DFT results

crystal & space group & case & functional & volume per atom [Å^3/atom] & experimental value \\
\hline
Al7As3Bi4 & R3m & - & DFT-PBEsol & 27.8 & - \\
NbC (niobium monocarbide) & F$\bar{4}$3m, #216 & - & OFR2 & 14.0 & NbC (Fm-3m): volume 11.16 Å³/atom (diffraction) \\
C$_2$H$_8$IN & C2/m, #12 & - & vdW-DF & 11.9 & - \\
SnSiO$_4$ & P6$_3$, #173 & - & MACE-MPA-0+D3(BJ) (machine-learned potential) & 19.0 & - \\
Hf$_3$Fe & Cmcm, #63 & - & MACE-MPA-0 (machine-learned potential) & 19.1 & - \\
TaAg3 & P-6m2 & - & PET-OMat-S (machine-learned potential) & 17.9 & - \\
Ni$_3$AlZn$_2$Ga & C2/m, #12 & ε$_{biax}$ = -1.6% in the (010) plane & PET-OMAD-S (machine-learned potential) & 12.7 & - \\
InGa6N7 & R3m & - & DFT-r2SCAN & 12.0 & - \\